Experiment gives unstrained FeAl (Pm-3m) a volume of 12.32 Å³/atom (diffraction). At the MEAM (force field) level, CsCl-type iron monoaluminide (ε_biax = +1.2% in the (001) plane) shows an atomic volume of 13 Å3/atom.
At the DFT-LDA level, orthorhombic Ge2Si [Pmn21] shows a Voigt–Reuss–Hill shear modulus of 56.41 GPa, a Hill-averaged Young's modulus of 137.7 GPa, a Poisson's ratio (Voigt–Reuss–Hill average) of 0.220, an empirically predicted hardness HV of 8.519 GPa and a polycrystalline longitudinal elastic wave velocity vl of 5.918 km/s.
Experimentally, SnO2 (tetragonal, P42/mnm) has a band gap of 3.6 eV. According to PW91, tetragonal stannic oxide [P42/nmc] has a calculated electronic band gap of 0.8 eV.
According to GGA-PBE, triclinic Bi3PO7 [P-1] has a D_calc of 8.331 g/cm³, an average nearest-neighbor distance ⟨dNN⟩ of 1.927 Å, a lattice parameter a of 6.173 Å, a cell length b of 7.203 Å, a length of lattice vector c of 7.445 Å and an average of the 6 shortest interatomic distances from the P site of 1.772 Å.
Experimentally, PdS2 (Pbca) has a volume of 18.99 Å³/atom (diffraction). According to r2SCAN+rVV10, 1T-palladium disulfide has an atomic volume of 18 Å3/atom.
At the PBE+U level, orthorhombic manganese orthogermanate [P212121] shows a formation energy of -2.1 eV atom⁻¹.
As measured, GaS (hexagonal, P63/mmc) has a density of 3.75 g/cm³. According to PBE+D3(BJ), cubic gallium(II) sulfide [Fm-3m] has a D_calc of 4.802 g/cm³, an average nearest-neighbor distance ⟨dNN⟩ of 2.601 Å, a lattice parameter a of 5.202 Å and a shortest Ga nearest-neighbor distance of 2.601 Å.
According to DFT-LDA, VNbO4 [P-4m2] (on the lattice of ScNbO4) has a magnetic moment of 0.3 μB per atom.
According to GGA-PBEsol, BaHfNi4Al6 [P6/mmm] (-3% uniaxial strain along [1-100]) has a lattice parameter a of 5.170 Å, a length of lattice vector c of 7.976 Å, a D_calc of 6.275 g/cm³, an average nearest-neighbor distance ⟨dNN⟩ of 2.540 Å, a minimum first-shell coordination distance d_min of Ni of 2.430 Å and a longest Ni bond length in the first coordination shell of 2.588 Å.
At the revPBE level, BC8 germanium (pressurized to 4 GPa) shows an average DOS within approximately ±0.2 eV of the Fermi level of 0.179 states/eV per atom.
According to GGA-PBEsol, LaMnRuSi2 [I-4m2] (+3% uniaxial strain along [100]) has a length of lattice vector c of 10.23 Å, a D_calc of 6.756 g/cm³, an average nearest-neighbor distance ⟨dNN⟩ of 2.545 Å, a minimum first-shell coordination distance d_min of Si of 2.383 Å, a longest Si bond length in the first coordination shell of 2.623 Å and an avg. transverse strain εT of -1.016 %.
According to GGA-PBEsol, W2CrMoO12 [Imm2] (at 8 GPa) has an atomic volume of 13 Å3/atom.